formula	space group	functional	remark	energy of formation [eV per atom]	expt.
Mg3Cu5O8	Pm	MACE-MPA-0 (machine-learned potential)	-	-1.36	-
Ca2HgB2O6	#166	PBEsol	doubtful: it includes the strain energy of another functional's geometry	-2.29	-
GaIn2N3	#63	LDA	doubtful: it includes the strain energy of another functional's geometry	-0.16	-
Cs5RbCl6	#164	PBE+D3(BJ)	-	-2.16	-
Ba2ZrGeO6	Amm2	PBEsol	-	-2.82	-
Bi2O2Se	I4/mmm	PBEsol	-	-1.05	formation enthalpy = -437.7 kJ/mol, or -0.9072 eV/atom (298 K, temperature dependence of measured decomposition pressure)
Sr3TiCr2O9	P-3m1	PBE+U	-	-2.89	-
Sn3Se2O4	#5	SCAN	doubtful: it includes the strain energy of another functional's geometry	-1.00	-
Ca2TiPbO6	#38	PBE	-	-2.31	-
kesterite Cu2HgSnSe4	-	PBE	-	-0.27	-
ZrSe2	Pca21	LAK	doubtful: it includes the strain energy of another functional's geometry	-1.32	-
spinel NiIn2S4	-	PBE	not the ground state; doubtful: it includes the strain energy of another functional's geometry	-0.42	-
Hf2SnSe6	#71	r2SCAN	doubtful: it includes the strain energy of another functional's geometry	-0.79	-
CTe3O	#8	MACE-MPA-0 (machine-learned potential)	doubtful: it includes the strain energy of another functional's geometry	0.36	-
Zr2FeBiTe2	#115	PBEsol	-	-0.47	-
Ru3Co2NiAl6	#65	r2SCAN	-	-0.67	-